{"formula": "AlGaO3", "sg": "Cm", "xc": "HSE06@PBE", "theoretical energy band gap [eV]": 4.76, "observed": "AlGaO3 (alloy, R-3c): band gap = 6.45 eV (film, XPS energy-loss onset)"}
{"formula": "SnCdO2", "sg": "P4mm", "case": "on the lattice of SnZnO2", "xc": "PBE+D3", "theoretical energy band gap [eV]": 0.49}
{"formula": "SnGe5Si2", "sg": "P3m1", "case": "P3m1 order with 20% unlike pairs", "xc": "GFN1-xTB (tight binding)", "theoretical energy band gap [eV]": 0.00}
{"formula": "CdZnSn2O6", "sg": "R3", "xc": "HSE06@PBE", "theoretical energy band gap [eV]": 2.64}